Simulation summary

r2SCAN+D3(BJ) run on AcN [P63mc], O substituting for N, 1 in 24 (remark: doubtful) finished: average DOS within approximately ±0.4 eV of the Fermi level = 0.052 states/eV per atom
rev-vdW-DF2 run on L10 FeNi [P4/mmm] finished: average DOS within approximately ±0.4 eV of the Fermi level = 0.846 states/eV per atom, spin polarization P close to the Fermi level = -23.58 %, maximum local spin moment = 2.480 μB; vs experimental value: FeNi (alloy, Fm-3m): ordered moment = 2.6 μB (for Fe, neutron diffuse scattering)
r2SCAN run on Ti2HfCN2 [Immm] finished: average DOS within approximately ±0.4 eV of the Fermi level = 0.321 states/eV per atom
r2SCAN run on Y3Ti3Al2C2 [Cmm2], In substituting for Al (12-fold site), 1 in 6 finished: average DOS within approximately ±0.4 eV of the Fermi level = 0.641 states/eV per atom
PBE run on PtAu [P4/mmm] (remark: doubtful) finished: average DOS within approximately ±0.4 eV of the Fermi level = 0.794 states/eV per atom
r2SCAN run on SnSi2Ge3 [P3m1], neutral Ge antisite on the Sn site (Ge_{Sn}), supercell of 24 atoms finished: average DOS within approximately ±0.4 eV of the Fermi level = 0.041 states/eV per atom
rSCAN run on Li2CuO2 [Immm], neutral O vacancy, 25-atom cell (remark: doubtful) finished: average DOS within approximately ±0.4 eV of the Fermi level = 0.292 states/eV per atom
PBE run on Al3Ni2 [R-3m], Pd substituting for Ni, 25% Pd finished: average DOS within approximately ±0.4 eV of the Fermi level = 0.636 states/eV per atom
PBEsol run on CoNi3Si8 [Pmmm], neutral Co interstitial, 24-atom cell finished: average DOS within approximately ±0.4 eV of the Fermi level = 0.198 states/eV per atom
PBEsol run on Li2CoNiO4 [Imma], substitutional Cd impurity at the Co site (Cd_{Co}), 1 of 4 replaced finished: average DOS within approximately ±0.4 eV of the Fermi level = 0.316 states/eV per atom, spin polarization P close to the Fermi level = 52.92 %, M_tot per cell = 3.004 μB, maximum local spin moment = 0.579 μB
PBEsol run on Ga4N2PAs [P3m1], neutral Ga vacancy (next to 3 As and 1 P), 32-atom cell finished: average DOS within approximately ±0.4 eV of the Fermi level = 0.137 states/eV per atom
PBEsol run on lanthanum hexaboride [Pm-3m], substitutional Zr impurity at the La site (Zr_{La}), 1 of 4 replaced finished: average DOS within approximately ±0.4 eV of the Fermi level = 0.143 states/eV per atom
r2SCAN run on Si2CGe [R3m], P substituting for Ge, 25% P finished: average DOS within approximately ±0.4 eV of the Fermi level = 0.182 states/eV per atom
PBEsol run on ordered Hf0.5Ti0.5N [P4/mmm], substitutional Zr impurity at the Hf site (Zr_{Hf}), x_Zr = 25% finished: average DOS within approximately ±0.4 eV of the Fermi level = 0.414 states/eV per atom
PBE run on TaHfSe4 [P-6m2], substitutional I impurity at the Se site (I_{Se}) (next to 3 Hf), 1 of 16 replaced finished: average DOS within approximately ±0.4 eV of the Fermi level = 0.539 states/eV per atom
PBE run on CrFeB4 [P-6m2] finished: average DOS within approximately ±0.4 eV of the Fermi level = 0.472 states/eV per atom